Computed values

Mn6S4SeTe in #8 | DFT-HSE06 (remark: not the ground state) | volume 25.0 Å³/atom
rhombohedral ZnIn2S4 in R3m | DFT (LDA) | volume 22.1 Å³/atom [expt.: volume 22.65 Å³/atom (diffraction)]
Pd3ScCd2 in #123 | DFT-r2SCAN | volume 17.3 Å³/atom
Sn2Mn2Lu in #139 | DFT-PBEsol (remark: not the ground state) | volume 20.2 Å³/atom
Au6LuY in #25, +0.75% uniaxial strain along [001] | r2SCAN+SOC | volume 19.3 Å³/atom
AlInPAs in #25 | DFT-PBEsol | volume 24.0 Å³/atom
La6As2SbBi3 in #12, -2% biaxial strain in the (010) plane | DFT-PBEsol | volume 31.8 Å³/atom
C10H8Br2Fe in #4, at 1 GPa | SCAN+rVV10 | volume 10.5 Å³/atom [expt.: C10H8Br2Fe (P21) at ambient pressure: volume 11.53 Å³/atom (100 K, diffraction)]
Ag6SrAs2 in #123, at 3 GPa | OFR2 | volume 18.8 Å³/atom
CrNb2N3 in #139 | PET-OMat-S (machine-learned potential) | volume 10.5 Å³/atom
Ge3Cl8 in F-43c, at 6 GPa | PET-MAD-S 1.6+D3(BJ) (machine-learned potential) | volume 23.0 Å³/atom
PdCo3 in #59 | DFT-PBEsol | volume 11.6 Å³/atom
V2Rh3 in Immm | DFT-r2SCAN | volume 13.6 Å³/atom
Ba3SiSe in #74 | DFT-HSE06 | volume 43.4 Å³/atom
SnSi8C in #160, at 6 GPa | DFT-PBEsol | volume 18.1 Å³/atom
Ba2Au2STeF2 in P4mm | PET-MAD-S 1.6 (machine-learned potential) | volume 23.0 Å³/atom
Rb2I3BrF2 in #38, Amm2 order with 0% unlike pairs | PET-MAD-S 1.6+D3(BJ) (machine-learned potential) (remark: doubtful) | volume 33.1 Å³/atom
Fe4MnRuPt4Ni2 in P4mm | DFT-r2SCAN | volume 13.4 Å³/atom
Pb2ZnSeTe2 in I4/mmm | DFT-PBEsol | volume 29.6 Å³/atom
NiRh6V5 in #71 | DFT-PBEsol | volume 13.0 Å³/atom
Rh8Mo in #139 | GFN1-xTB (tight binding) | volume 14.8 Å³/atom
MnIn3Mg2S8 in #166 | DFT-PBEsol | volume 21.3 Å³/atom
MgCaRb2Sb2 in #115, -1% uniaxial strain along [001] | SCAN0 | volume 36.8 Å³/atom
CuLu3O6 in #2, -3% uniaxial strain along [010] | MACE-MPA-0 (machine-learned potential) | volume 12.2 Å³/atom